Calculated properties

* LiCl (Pnma, #62): DFT (r2SCAN) mean atomic volume 20.9 A^3/atom [experiment: LiCl (Fm-3m): volume = 17.00 Å³/atom (diffraction)]
* LaCoGeSi2 (I4mm, #107): DFT (r2SCAN) mean atomic volume 17.3 A^3/atom
* RbLa3Te4 (R-3m): DFT (r2SCAN) mean atomic volume 37.6 A^3/atom
* ThNBr (P4/nmm, #129): DFT (r2SCAN) (remark: relaxed again to a c axis 8% longer than its try's; without LO-TO splitting) highest optical phonon frequency at Γ 581 cm^-1
* WMoO6 (Pm, #6): r2SCAN+D4 enthalpy of formation -2.16 eV atom⁻¹
* CsSbS2 (C2/c, #15): r2SCAN+rVV10 mean atomic volume 35.5 A^3/atom [experiment: CsSbS2 (P21/c): volume = 32.64 Å³/atom (diffraction)]
* Ta2N3 (P-4m2, #115): DFT (PBEsol) mean atomic volume 10.1 A^3/atom
* Tl4SrI6 (P4/mnc, #128): r2SCAN+rVV10 modulus of elasticity in shear 8.5 GPa, Young's modulus 21.8 GPa
* YSiB (P-6m2, #187): PBEsol, quasi-harmonic to first order PBEsol coefficient of linear thermal expansion (CLTE) at 300 K, averaged over the three axes 8.1 ppm/K, average linear thermal expansion coefficient from 300 to 1000 K calculated with PBEsol 9.5 ppm/K, thermodynamic Gruneisen parameter γ_th from PBEsol at T = 300 K 1.46
* Mg2Zn3Se5 (R3m, #160): DFT (r2SCAN) enthalpy of formation -1.08 eV atom⁻¹
* Rb4NaBi2 (R-3m, #166): hybrid DFT (HSE06) calculated bandgap energy 0.00 eV
* trigonal BaSi2 (P-3m1): DFT (PBEsol) electron-phonon resistivity at 300 K along the direction of highest conductivity 22.78 μΩ·cm, ratio of the largest to the smallest principal resistivity 1.78, Ziman resistivity ρ_e-ph at T = 77 K 3.58 μΩ·cm, temperature coefficient of the phonon-limited resistivity at 300 K 0.38 % per K, Drude relaxation time at 300 K 11.3 fs, DFT-PBEsol intraband plasma frequency 4.04 eV
* TcAlSi (P4/nmm): r2SCAN+rVV10, averaged at 300 K average hole effective mass 0.57 m_e
* BaRh2Ge2 (I4/mmm, #139): PBEsol, harmonic lowest zone-centre optic phonon wavenumber calculated with PBEsol (negative when imaginary) 96 cm^-1, highest Γ-point phonon frequency without LO-TO splitting (PBEsol) 267 cm^-1, PBEsol frequency of the softest cell-doubling mode (negative values denote imaginary modes) 56 cm^-1, largest imaginary phonon frequency from PBEsol (shown as negative, 0 if none) 0 cm^-1, highest phonon frequency calculated with PBEsol 267 cm^-1, average phonon frequency (PBEsol) 159 cm^-1
* RbTiF5 (C2/m, #12): DFT (r2SCAN) static ε_r 17.3
* Sr2CuSe (P3m1): DFT (r2SCAN) mean atomic volume 31.2 A^3/atom